{"formula": "Sn2Ti", "sg": "Fddd, orthorhombic", "xc": "r²SCAN+rVV10", "cell volume per atom [Å^3/atom]": 22.1}
{"formula": "Na2Pt3Sb", "sg": "R-3m", "xc": "DFT-r2SCAN", "cell volume per atom [Å^3/atom]": 18.9}
{"formula": "Au2BGaO4", "sg": "I-4, tetragonal", "xc": "DFT-HSE06", "computed Eg^dir [eV]": 0.73, "computed band gap with SOC [eV]": 0.19}
{"formula": "(010) Bi15O24Y surface", "sg": "Pm, monoclinic", "xc": "r²SCAN+rVV10", "surface energy per unit area [J/m2]": 0.56}
{"formula": "(131) AuCu5 surface", "sg": "Cmmm, orthorhombic", "xc": "the study of adsorption in HSE06 (starting from r²SCAN's structures)", "HSE06 adsorption energy of H [eV]": -0.29, "HSE06 adsorption energy of S [eV]": -1.02, "ΔΔE_ads(H − S) from HSE06 hybrid DFT [eV]": 0.73}
{"formula": "Mo2AlC MAX phase", "sg": "P63/mmc", "case": "neutral C vacancy, C-rich", "xc": "DFT-r2SCAN", "E_f [eV]": 0.17}
{"formula": "(001) Co2HoSi2 surface", "sg": "I4/mmm, tetragonal", "xc": "RPBE", "OH adsorption energy (RPBE) [eV]": -1.45, "RPBE adsorption energy of Cl [eV]": -2.24, "E_ads(Cl) − E_ads(OH) (RPBE) [eV]": -0.793}
{"formula": "Sc4In2O9", "sg": "P-3c1", "xc": "G0W0@r²SCAN, before the exciton", "computed G0W0 band gap without excitonic effects [eV]": 5.85}
{"formula": "BiCoO3", "sg": "Pnma, orthorhombic", "xc": "r²SCAN+rVV10", "computed energy band gap [eV]": 0.40, "lab value": "BiCoO3 (tetragonal perovskite, P4mm): band gap 1.7 eV (powder, soft X-ray emission and absorption)"}
{"formula": "(102) Ag3LiMg surface", "sg": "P4/mmm, tetragonal", "xc": "DFT-r2SCAN", "WF [eV]": 3.62}
{"formula": "La3YTi4O14", "sg": "R-3m", "xc": "DFT-r2SCAN", "shear modulus [GPa]": 98, "tensile modulus [GPa]": 251}
{"formula": "Ba24Zr5VO36", "sg": "P-1", "xc": "DFT-r2SCAN", "bulk modulus K [GPa]": 83}
{"formula": "GaInS3", "sg": "P6_1, hexagonal", "xc": "DFT-r2SCAN", "hydrogenic donor binding energy [meV]": 44.4, "effective Bohr radius of a hydrogenic donor [angstrom]": 17.3, "static relative permittivity εr screening a point charge": 9.4}
{"formula": "IrO6SrTe", "sg": "P312, trigonal", "xc": "DFT-r2SCAN", "cell volume per atom [Å^3/atom]": 14.3}
{"formula": "(110) PtTiZn2 surface", "sg": "F-43m, cubic", "xc": "RPBE", "RPBE adsorption energy of H [eV]": -0.34, "CO adsorption energy (RPBE) [eV]": -1.397, "E_ads(H) − E_ads(CO) (RPBE) [eV]": 1.06}
{"formula": "AgLa12Ni6", "sg": "Im-3, cubic", "xc": "DFT-r2SCAN", "net spin moment [Bohr magnetons per atom]": 0.00}